Computed values

crystal & symmetry & system & method & remark & result & experiment \\
\hline
CdAl$_{2}$Te$_{4}$ & P$\bar{4}$2m & - & DFT (r2SCAN) & - & bulk modulus 34 GPa & - \\
TiCo & Pm$\bar{3}$m & -2.4% uniaxial strain parallel to [111] & DFT-PBEsol & - & lattice constant a 2.929 Å; density 7.065 g/cm³; mean distance to the nearest neighbour 2.481 Å; shortest distance from Ti to its first shell of neighbours 2.481 Å; longest distance from Ti to its first shell of neighbours 2.554 Å; mean transverse strain 0.831 % & unstrained TiCo (B2, Pm-3m): a = 2.993 Å \\
Sc$_{2}$Fe$_{2}$CoAl & C2/m & (100)-plane biaxial strain: +2% & TM & - & net magnetic moment 0.6 μB/atom & - \\
rock-salt MgS & - & - & DFT (r2SCAN) & - & volume 18 Å³/atom & volume = 17.61 Å³/atom (diffraction) \\
C6H3Cl2NO2 & P21/m & at 4 GPa & DSH & - & calculated smallest direct gap 4.324 eV & - \\
BaEu$_{2}$Cu$_{6}$Al$_{3}$ & C2/m & (010)-plane biaxial strain: +3.6% & DFT-PBEsol & doubtful & energy relative to the unstrained cell 17.87 meV/atom & - \\
Ca$_{3}$NbN$_{3}$ & Cmcm & - & DFT (r2SCAN) & - & volume 17 Å³/atom & - \\
Ta$_{3}$SBr$_{7}$ & Cm & +3% uniaxial strain parallel to [010] & HSE12 & - & calculated band gap 1.9 eV & - \\